DFT results

According to DFT-r2SCAN, Ho5Tl3 in #140 (remark: 4f moments left out) has a largest atomic moment of 0.12 μB, a magnetisation of 0.06 T, a size of the spin polarisation at Fermi level of 59 % and a lead of parallel spins over the best other order of 11 meV per magnetic atom.
At the DFT-r2SCAN level, ScMnZn in #91 shows a largest atomic moment of 3.57 μB, a magnetisation of 0.00 T, a size of the spin polarisation at Fermi level of 0.0 % and a lead of parallel spins over the best other order of -179 meV per magnetic atom.
According to DFT-r2SCAN, orthorhombic perovskite PbRuO3 in #62 has a largest atomic moment of 1.11 μB, a magnetisation of 0.38 T, a size of the spin polarisation at Fermi level of 97 % and a lead of parallel spins over the best other order of 31 meV per magnetic atom.
According to DFT-r2SCAN, K3RuO4 in #2 has a largest atomic moment of 1.38 μB and a magnetisation of 0.26 T.
At the DFT-PBE level, tetragonal antiperovskite Mn3GeN shows a largest atomic moment of 2.20 μB, a magnetisation of 0.33 T and a size of the spin polarisation at Fermi level of 37 %. When it is measured, the saturation moment per atom is 0.158 μB (T4 tetragonal, approximate, extrapolated to 0 K and infinite field).
According to DFT-r2SCAN, CrVO4 in #30 has a largest atomic moment of 2.30 μB, a magnetisation of 0.60 T and a lead of parallel spins over the best other order of 13 meV per magnetic atom. When CrVO4 (Cmcm) is measured, the ordered moment is 2.1 μB (powder, for Cr, 4.2 K, low-resolution neutron diffraction).
According to r2SCAN+U, Mn2CrF6 in #136 has a largest atomic moment of 4.22 μB, a magnetisation of 0.00 T and a lead of parallel spins over the best other order of -12 meV per magnetic atom.
According to DFT-r2SCAN, NiCr2S4 in #141 has a largest atomic moment of 2.68 μB, a magnetisation of 0.40 T and a size of the spin polarisation at Fermi level of 96 %. When NiCr2S4 (C2/m) is measured, the ordered moment is 1.57 μB (for Cr, 1.8 K, powder neutron diffraction).